Calculated properties

crystal, space group, case, method, remark, result, experiment
TaPdZn2, "P4/mmm, no. 123", -, PET-OMat-S (machine-learned potential), -, mean atomic volume 15.3 Å^3/atom, -
AgB, "R-3m, no. 166", -, vdW-DF-cx, doubtful, mean carrier speed at the Fermi energy 8.472 10⁵ m/s, -
CdAlBiS, "R3m, no. 160", -, r²SCAN, -, mean atomic volume 28.6 Å^3/atom, -
MgNbPd6, "P4/mmm, no. 123", -, PET-OMAD-S (machine-learned potential), -, Hill-averaged shear modulus G_H 78.79 GPa; Hill Young's modulus E_H 204.3 GPa; elastic constant C11 247.8 GPa; elastic constant C12 129.5 GPa; elastic constant C13 130.4 GPa; elastic constant C33 230.9 GPa, -
Nb2NiAl3, "R-3m, no. 166", -, PBEsol, -, enthalpy of formation -0.50 eV per atom, -
Rb2K2BeAs2, "R-3m, no. 166", -, LDA+SOC, -, mean atomic volume 33.4 Å^3/atom, -
MgRh5, R32, -2.4% biaxial strain in the (0001) plane, PBEsol, without LO-TO splitting, highest optical phonon frequency at Γ 355 cm⁻¹, -
Rh, "P63/mmc, no. 194", +1% biaxial strain in the (0001) plane, PBEsol, -, ρ(300 K) 7.9 μΩ·cm, "unstrained Rh (Fm-3m): resistivity = 4.55 μΩ cm (273 K, electrical conductivity)"
SrHfO3, "Cmcm, no. 63", +1.5% biaxial strain in the (001) plane, r2SCAN-L, -, mean atomic volume 13.7 Å^3/atom, -
PrAlO3, R-3c, -, PBEsol+U, -, net magnetization 0.40 μ_B/atom, -
Bi2O2Se, "I4/mmm, no. 139", +3% biaxial strain in the (110) plane, r²SCAN, -, mean atomic volume 19.5 Å^3/atom, unstrained Bi2O2Se (I4/mmm): volume = 18.49 Å³/atom (diffraction)
LaW2SiGeC, P4mm, -, PBEsol, -, mean atomic volume 16.3 Å^3/atom, -
Ge2SiN4, Imma, -1.5% biaxial strain in the (001) plane, HSE06, -, calculated band-gap energy 3.62 eV, -
Al4P2AsSb, "R3m, no. 160", -, r²SCAN, -, a 4.025 angstrom; length of lattice vector c 39.61 angstrom; mass density 3.285 g/cm^3; average nearest-neighbor distance ⟨d_NN⟩ 2.425 angstrom; shortest center-to-vertex distance in the Sb coordination polyhedron 2.566 angstrom; longest center-to-vertex distance in the Sb coordination polyhedron 2.656 angstrom, -
hexagonal LiO, P63/mmc, -, LDA, -, enthalpy of formation -1.74 eV per atom, formation enthalpy = -634.3 kJ/mol for Li2O2 (298.15 K)
rutile-type RuO2, -, +2% biaxial strain in the (110) plane, HISS, -, density of states within about 0.2 eV of the Fermi energy 0.107 states/eV per atom, -